Computed values

As measured, C8H12B2N4O5 (P21212) has a volume of 9.44 Å³/atom (120 K, diffraction). At the r2SCAN+rVV10 level, orthorhombic C8H12B2N4O5 (space group P2_12_12, No. 18) shows a volume of 8.8 Å3/atom.